DFT results

MnCo4Ni5 in Cmmm / r²SCAN / average volume per atom 11 Å³ per atom
GeSbTe in P3m1 / r2SCAN+rVV10 / average volume per atom 29 Å³ per atom
hexagonal Ti₂SiC in P6₃/mmc, no. 194 / r²SCAN / average volume per atom 13 Å³ per atom
tetragonal Sc₂Rh₃Cd₂ in I4/mmm, no. 139 / r²SCAN / average volume per atom 17 Å³ per atom
NaGaSe2 in I4/mcm / r²SCAN / average volume per atom 23 Å³ per atom
SnIr2Te2S in Pm / r2SCAN+rVV10 / average volume per atom 21 Å³ per atom
Ca2PbSnTe4 in P4/mmm / r2SCAN+rVV10 / average volume per atom 33 Å³ per atom
Nb3Sb in Pm-3n / MS2 / average volume per atom 18 Å³ per atom; vs lab value: volume = 18.19 Å³/atom (diffraction)
NiPtTe2 in R3m / r2SCAN+rVV10 / average volume per atom 21 Å³ per atom
Sc6TaTe7I7 in P-3 / r2SCAN+D4 / average volume per atom 33 Å³ per atom
orthorhombic IrPd₂B in Pnma, no. 62 / r²SCAN / average volume per atom 13 Å³ per atom
rhombohedral MgZnS₂ in R3m, no. 160 / HSE / average volume per atom 21 Å³ per atom